DFT results

formula; space group; system; method; remark; result; observed
spinel Mg2GeO4; -; -; r²SCAN; -; "lattice parameter a 8.248 Å; volumetric mass density 4.386 g cm⁻³; average nearest-neighbour interatomic distance 1.863 Å; mean separation ⟨d⟩ between magnesium and its 6 closest neighbors 2.064 Å"; a = 8.225 Å (spinel), density 4.389 g/cm³ (spinel, single crystal, 298 K)
InGaAl2Sb3As; Cm; -; HSE; -; mean atomic volume 28.9 Å^3/atom; -
KF; Fm-3m; -1.6% biaxial strain in the (111) plane; r²SCAN; without LO-TO splitting; maximum zone-center phonon frequency (no LO-TO splitting) 208 cm^-1; unstrained KF (Fm-3m): highest zone-centre phonon 185.8 cm⁻¹
A15 Nb; -; -; HISS; -; "DOS within ~0.4 eV of EF 0.880 states/eV per atom; highest Gamma-point phonon wavenumber of the calculated cell 257.5 cm^-1"; -